compound; space group; system; functional; remark; result; measured
NaNCO; R3m; -1.5% biaxial strain in the (0001) plane; mBJ; -; calculated minimum direct energy gap 7.602 eV; -
Mo₃Ag; Pm3̄n; -; MACE-MPA-0 (machine-learned potential); -; "G_Hill 63.97 GPa; modulus of elasticity (Hill average) 177.9 GPa; C11 412.8 GPa; C12 199.0 GPa; C44 44.77 GPa; Voigt-Reuss-Hill Poisson ratio ν_VRH 0.390"; -
PtAl₄; I4/mmm; -; r²SCAN; without LO-TO splitting; ω_max(Γ) 340 cm⁻¹; -
ScAu₂; I4/mmm; -; CHGNet 0.3.0 (machine-learned potential); -; "C44 8.27 GPa; Voigt-Reuss-Hill Poisson ratio ν_VRH 0.445"; -
rock-salt strontium monotelluride; -; -; PBEsol; -; "directionally averaged hole effective mass (harmonic mean) 0.328 m₀; G_Hill 21.92 GPa; modulus of elasticity (Hill average) 54.61 GPa; C11 86.60 GPa; C12 10.35 GPa"; -
fcc Ca; Fm-3m; -4.5% biaxial strain in the (001) plane, other dimensions held; LDA; -; "DOS within ~0.2 eV of E_F 1.212 states/eV per atom; average Fermi velocity 3.066 10⁵ m/s; free-carrier plasma energy averaged over all directions 2.779 eV; intraband plasma energy for polarisation parallel to the basal plane 2.846 eV; unscreened plasma frequency along c 2.641 eV; orientationally averaged ρλ figure of merit 14.73 10⁻¹⁶ Ω m²"; -
rock-salt germanium(II) sulfide; -; -; rSCAN; -; volume 19.5 Å³ per atom; GeS (Pnma): volume = 20.48 Å³/atom (diffraction)
PbAlGeH; P3m1; -; revPBE; -; calculated electronic band gap 0.00 eV; -